Simulation summary

According to PET-OMAD-S (machine-learned potential), As4BaCaPd4 in I4/mmm has a V/N of 20 Å^3/atom. At the SevenNet-0 (machine-learned potential) level, KSrLaTeO6 in F-43m shows a V/N of 15 Å^3/atom. According to r²SCAN, Ba2O6PbSn in P4/mmm (+1% axial strain in the [110] direction) has a V/N of 15 Å^3/atom. At the GGA-PBE level, Fe2P-type BaCl2 shows a V/N of 30 Å^3/atom. In the lab, BaCl2 (Fm-3m) shows a volume of 32.95 Å³/atom (diffraction). According to GGA-PBEsol, delta′-Al3Li has a V/N of 16 Å^3/atom. At the LDA level, LiNbO3-type LiO3Ta shows a V/N of 10 Å^3/atom. Measurements on it find a volume of 10.57 Å³/atom (293 K, diffraction). According to SevenNet-0 (machine-learned potential), La6ZnInC2 in P4/mmm has a V/N of 28 Å^3/atom. At the GGA-PBE level, C6Co21Mo2 in Fm-3m shows a V/N of 10 Å^3/atom. At the GGA-PBE level, löllingite (As2Fe) shows a V/N of 15 Å^3/atom. As measured, As2Fe (Pnnm) has a volume of 15.24 Å³/atom (diffraction). According to PBE+U, Ag2EuTe2 in Pnma has a V/N of 29 Å^3/atom. According to SevenNet-l3i5 (machine-learned potential), AlCo6Ta in P4/mmm has a V/N of 12 Å^3/atom. According to PET-OMat-S (machine-learned potential), PtNi3Al4 in R3 has a V/N of 13 Å^3/atom.